Calculated properties

Within PET-OMAD-S (machine-learned potential), rocksalt HfC (space group #225) is found to have a V/N of 12.2 Å³ per atom.
ilmenite-type MnSnO3 was studied in SCAN, where its largest single-site spin moment (m_max) equals 4.508 μB.
Cs2AgSbBr6 double perovskite was studied in PBE, where its enthalpy of formation equals -1.18 eV/atom.
Within LAK, Au8S (space group #216) is found to have a DOS within ~0.2 eV of E_F of 0.125 states/eV per atom.
Within PBEsol, Pb2TiSnO6 (space group #123) (remark: doubtful: it includes the strain energy of another functional's geometry) is found to have an enthalpy of formation of -1.94 eV/atom.
Within HSE06@PBE, Li2TaNbO6 (space group #25) (+3.6% shear strain between [010] and [001]) is found to have a theoretical bandgap of 3.86 eV.
Within PBE, AuAg9InGe (space group #6) (on the lattice of AuAg9InSn) is found to have a theoretical bandgap of 0.00 eV.
Experiment gives GeO2 (P42/mnm) a volume of 9.21 Å³/atom (diffraction). Within CHGNet 0.3.0+D3(BJ) (machine-learned potential), GeO2 (space group #194) is found to have a V/N of 21.0 Å³ per atom.